Calculated properties

DFT (LDA) gives KNi2Se2 (I4/mmm) (at 8 GPa) an atomic volume of 16.4 Å³/atom. As measured, KNi2Se2 (I4/mmm) at ambient pressure has a volume of 20.49 Å³/atom (300 K, diffraction).
SG4 predicts that Ga4P2AsSb (P3m1) (+2% uniaxial strain along [1-100]) has an atomic volume of 22.8 Å³/atom.
WC predicts that K$_4$CdAs$_2$ (R$\bar{3}$m) has an atomic volume of 37.6 Å³/atom. As measured, K4CdAs2 (R-3m) has a volume of 38.42 Å³/atom (diffraction).
DFT (r2SCAN) predicts that HfCuNi$_3$Zn (R3m) has an atomic volume of 12.7 Å³/atom.
DFT (r2SCAN) gives Rb$_2$NbSeI$_2$Br$_3$ (Fmm2) an atomic volume of 36.4 Å³/atom.
optB88-vdW predicts that LaPd$_2$Si (R$\bar{3}$m) has an atomic volume of 20.6 Å³/atom.
r2SCAN+D3(BJ) gives Sb$_2$S$_3$ (P$\bar{1}$) an atomic volume of 28.1 Å³/atom. As measured, Sb2S3 (Pnma) has a volume of 24.41 Å³/atom (diffraction).
PET-OMAD-S+D3(BJ) (machine-learned potential) predicts that Al$_2$Se$_2$ClBr (Cm) (remark: doubtful: it relaxed to a cell whose proportions differ from the given one's by over 8%) has an atomic volume of 24.3 Å³/atom.
GAM predicts that Ta2V3 (Fmmm) has an atomic volume of 15.6 Å³/atom.
PET-OMat-S (machine-learned potential) gives La$_2$Rh$_2$AlSi (P4mm) an atomic volume of 22.1 Å³/atom.
MACE-MPA-0 (machine-learned potential) predicts that Mg₄SSeTe₂ (R3m) has an atomic volume of 29.7 Å³/atom.
optPBE-vdW gives PdNi$_3$Si$_4$ (Amm2) (under biaxial strain of +1% in the (100) plane) an atomic volume of 12.8 Å³/atom.